First-principles data

Calculations on tetragonal NbMoVCrC2 (space group P4mm, tetragonal) with MACE-MPA-0 (machine-learned potential) yield a lowest zone-center optical phonon frequency (negative if imaginary) of 144.8 cm-1.
Calculations on cubic LiHfIrSn (space group F-43m, cubic) with r2SCAN+D3(BJ) yield a formation energy of -0.85 eV/atom.
Calculations on Al2In3P4Sb (space group R3m) with r2SCAN yield a formation energy of -0.40 eV/atom.
With LDA, we obtain for Mg4S2SeTe (space group I-42m) a formation energy of -1.18 eV/atom.
Calculations on orthorhombic InGaTe3 (space group Cmc21, orthorhombic) (uniaxially strained by +1.5% along [100]) with PBEsol+D3 yield a theoretical bandgap of 0.33 eV.
Calculations on bcc SF6 with HSE06+BSE yield a binding energy E_b of the lowest-energy direct exciton of 4.815 eV, an E_X (lowest bright state) of 6.429 eV and a real part of the complex refractive index at 589 nm with excitonic effects of 1.388.
Calculations on cubic NbRu2Cu (space group Fm-3m, cubic) with PBEsol yield a lowest zone-center optical phonon frequency (negative if imaginary) of 160.4 cm-1.
When CaSiF6 (tetragonal) is measured, the formation enthalpy is -2824 kJ/mol (298.15 K). Calculations on cubic CaSiF6 (space group Fm-3m, cubic) with RPA@r2SCAN yield a formation energy of -3.71 eV/atom.
With HSE06, we obtain for tetragonal CaZrIr2 (space group P4/mmm, tetragonal) (-1.5% (001) biaxial strain) a strain energy E_s of 7.559 meV atom⁻¹ and a ⟨σ_∥⟩ (tension positive) of -4.250 GPa.
Experiment gives HfTiO4 (orthorhombic, Pbcn) an optical gap of 3.42 eV (film, annealed, indirect allowed transition, XPS Hf:Ti 0.38:0.62, optical absorption). Calculations on HfTiO4 (space group I-4m2) with r2SCANh+SOC yield a theoretical bandgap of 3.47 eV.
With PET-MAD-S 1.6 (machine-learned potential), we obtain for tetragonal Y2Zr2Zn3Cd (space group I4mm, tetragonal) a bulk elastic modulus of 74 GPa.
Calculations on tetragonal Hf2ZrRh (space group P4/mmm, tetragonal) with r2SCAN (remark: without LO-TO splitting) yield a highest Γ-point phonon frequency of 185 cm-1.
With r2SCAN+D3(BJ), we obtain for orthorhombic CaAg2GeS4 (space group I222, orthorhombic) (remark: doubtful) an average high-frequency dielectric constant of 6.492 and an orientationally averaged refractive index in the long-wavelength limit of 2.548.
Calculations on ZrTiSi (space group Ima2) with PBEsol yield a ρ(300 K) of 26.2 μΩ cm.
With vdW-DF, we obtain for Sc2TeS (space group R3m) an average volume per atom of 22.4 Å3/atom.
Calculations on rhombohedral LaNiCuGa (space group R3m, rhombohedral) (uniaxially strained by -1.5% along [1-100]) with HSE03 yield a theoretical bandgap of 0.00 eV.
Calculations on cubic Mn2CrSn (space group F-43m, cubic) with PBEsol (remark: doubtful) yield a formation energy of 0.18 eV/atom.
Calculations on Al2B3N5 (space group I-4m2) (at 2 GPa) with LDA yield a theoretical bandgap of 2.40 eV.
Calculations on GeSi2 (space group I-4m2) (-2% biaxial strain in the (001) plane) with GFN1-xTB (tight binding) yield a strain energy E_s of 7.248 meV atom⁻¹ and a ⟨σ_∥⟩ (tension positive) of -2.611 GPa.
Calculations on MoAl2Cu (space group Pmmm) (on the lattice of MoPt2Cu) with HISS yield an electronic density of states near the Fermi level (within about 0.2 eV) of 0.365 states/eV per atom and a Fermi velocity averaged over the Fermi surface of 6.375 10⁵ m/s.
In the lab, unstrained GaN (F-43m) shows a highest zone-centre phonon of 552 cm⁻¹. With PBEsol+D3(BJ), we obtain for beta-GaN (+3% shear deformation between [110] and [001]) (remark: without LO-TO splitting) a highest Γ-point phonon frequency of 558 cm-1.
With PET-OMat-S (machine-learned potential), we obtain for monoclinic Fe2NiPd (space group C2/m, monoclinic) an average volume per atom of 12.6 Å3/atom.
With mTASK, we obtain for monoclinic BaCO3 (8 GPa) a theoretical smallest valence-to-conduction band gap at the same k-point of 6.862 eV.
Calculations on monoclinic YSc2In3S6 (space group C2/m, monoclinic) with MACE-MPA-0 (machine-learned potential) yield a maximum zone-centre vibrational frequency of the computational cell of 305.3 cm-1.
Calculations on tetragonal AlW2Mo5 (space group I4/mmm, tetragonal) with mBEEF yield an average volume per atom of 15.3 Å3/atom.
Calculations on cubic Ba2TiSnO6 (space group Fm-3m, cubic) with HISS yield a theoretical bandgap of 5.31 eV.
With PBEsol, we obtain for tetragonal Ca2Zn3S4Se (space group I-4m2, tetragonal) (remark: doubtful) an orientationally averaged effective hole mass (harmonic average) of 0.860 m_e.
With LDA, we obtain for HfWS2Te2 (space group P3m1) an average volume per atom of 22.2 Å3/atom.
With PET-OMAD-S (machine-learned potential), we obtain for CsBiTe2 (space group R-3m) (remark: without LO-TO splitting) a highest Γ-point phonon frequency of 122 cm-1.
Calculations on hexagonal InCu3 (space group P-6m2, hexagonal) with LDA yield a formation energy of 0.24 eV/atom.
With WC, we obtain for trigonal Ni3Co2Cu (space group P-3m1, trigonal) (with the lattice vectors of Ti3Co2Cu) a net magnetic moment μ of 0.97 Bohr magnetons per atom.
Measurements on unstrained Al2Se3 (Cc) find a volume of 24.63 Å³/atom (diffraction). With HISS, we obtain for Al2Se3 (space group Cc) (+1% biaxial strain in the (001) plane) an average volume per atom of 25.5 Å3/atom.